Calculated properties

Calculations on AgCuCdSiTe₄ (I4̄) with HSE06 yield a calculated smallest direct gap of 1.12 eV.

With HSE06+D3, we obtain for Sr₂TeI₂ (R3̄m) a calculated smallest direct gap of 4.08 eV, a density of 4.66 g/cm3 and an energy relative to competing phases of 19 meV per atom.

Calculations on Gd₅Ru₂O₁₂ (C2/m) with HSE06 yield a calculated smallest direct gap of 2.11 eV and a calculated band gap in the presence of spin-orbit coupling of 2.09 eV.

Calculations on Sc₂Sn₂O₇ (C2/m) with HSE06 yield a calculated smallest direct gap of 4.70 eV.

With HSE06, we obtain for Ca₃CdO₄ (Pmmn) a calculated smallest direct gap of 3.74 eV, a density of 3.83 g/cm3 and an energy relative to competing phases of 61 meV per atom.

With HSE06, we obtain for Ho₂SiI₂ (R3̄m) (remark: 4f levels left out) a calculated smallest direct gap of 0.92 eV.

With HSE06+D3, we obtain for LiHgI₃ (Cmc2₁) a calculated smallest direct gap of 2.69 eV, a density of 5.98 g/cm3 and an energy relative to competing phases of 9 meV per atom.

With HSE06, we obtain for K₂MnBr₅ (Cmcm) a calculated smallest direct gap of 1.59 eV and a calculated band gap in the presence of spin-orbit coupling of 1.55 eV.

With HSE06, we obtain for LuAlO3 (Pnma) a calculated smallest direct gap of 7.76 eV and a calculated band gap in the presence of spin-orbit coupling of 7.72 eV.

With r²SCAN, we obtain for Bi₂MgO₄ (C2/m) a calculated smallest direct gap of 3.04 eV.

With HSE06, we obtain for Ag2BeGeO4 (Pc) a calculated smallest direct gap of 2.49 eV.

With HSE06, we obtain for CsK₂Ho(PO₄)₂ (P3̄m1) (remark: 4f levels left out) a calculated smallest direct gap of 6.95 eV and a calculated band gap in the presence of spin-orbit coupling of 6.80 eV.

Calculations on Hf2N2S (Immm) with HSE06+D3 yield a calculated smallest direct gap of 3.20 eV, a density of 8.57 g/cm3 and an energy relative to competing phases of 109 meV per atom.

With HSE06, we obtain for ScAlCO (P6₃mc) a calculated smallest direct gap of 3.47 eV, a density of 3.59 g/cm3 and an energy relative to competing phases of -30 meV per atom.

With HSE06, we obtain for CuAu-I In₀.₅Al₀.₅As a calculated smallest direct gap of 1.46 eV, a calculated band gap in the presence of spin-orbit coupling of 1.35 eV, a density of 4.75 g/cm3 and an energy relative to competing phases of 14 meV per atom.

Calculations on scheelite-type YVO₄ (I4₁/a) with HSE06 yield a calculated smallest direct gap of 4.40 eV and a calculated band gap in the presence of spin-orbit coupling of 4.40 eV. In experiments on YVO4 (I41/amd), the band gap is 3.78 eV (optical absorption) and the band gap is 3.8 eV.

Calculations on double perovskite Ba₂ZnWO₆ with r2SCANh yield a calculated smallest direct gap of 4.40 eV, a calculated band gap in the presence of spin-orbit coupling of 4.23 eV, a density of 7.72 g/cm3 and an energy relative to competing phases of -18 meV per atom.

Calculations on Ra₂Mg(BO₃)₂ (R3̄m) with HSE06 yield a calculated smallest direct gap of 6.07 eV.

Calculations on InF₃ (R3̄c) with HSE06 yield a calculated smallest direct gap of 6.48 eV. As measured, it has a band gap of 8.2 eV.

With HSE06, we obtain for Na₆CdI₈ (Fm3̄m) a calculated smallest direct gap of 3.60 eV, a density of 3.88 g/cm3 and an energy relative to competing phases of 7 meV per atom.

With HSE06, we obtain for PbSnS₂ (P2₁/m) a calculated smallest direct gap of 1.54 eV.

Calculations on Tb₃GaO₆ (Cmc2₁) with r2SCANh (remark: 4f levels left out) yield a calculated smallest direct gap of 5.34 eV.

Calculations on Ca₂Cd₃Se₄S (I4̄m2) with HSE06 yield a calculated smallest direct gap of 2.15 eV, a density of 4.15 g/cm3 and an energy relative to competing phases of 125 meV per atom.

Calculations on BiCuW₂O₈ (P1̄) with HSE06 yield a calculated smallest direct gap of 2.38 eV. Experiment gives BiCuW2O8 (P-1) a smallest direct gap of 1.97 eV (triclinic, powder, steady-state photoluminescence).

With HSE06, we obtain for alpha-La₂S₃ a calculated smallest direct gap of 1.76 eV. Experimentally, La2S3 (γ, Th3P4-defect structure, I-43d) has an optical gap of 2.9 eV.

With HSE06, we obtain for SrV₃O₇ (Pmmn) a calculated smallest direct gap of 3.80 eV.

Calculations on Li₇Cu₂N₃ (R3̄m) with HSE06 yield a calculated smallest direct gap of 1.68 eV.

With HSE06, we obtain for LiNbO3-type ZnSnO₃ a calculated smallest direct gap of 3.15 eV and a calculated band gap in the presence of spin-orbit coupling of 3.14 eV. Experimentally, it has a band gap of 3.4 eV.

Calculations on Ca₃MoO₆ (R3̄) with HSE06 yield a calculated smallest direct gap of 4.02 eV.

Calculations on La₂GaAlO₆ (R3̄) with HSE06 yield a calculated smallest direct gap of 5.86 eV and a calculated band gap in the presence of spin-orbit coupling of 5.78 eV.

With HSE06, we obtain for Bi₂GeS₄ (R3m) a calculated smallest direct gap of 0.65 eV.

Calculations on Mg3Se2S (Cc) with r²SCAN yield a calculated smallest direct gap of 3.50 eV.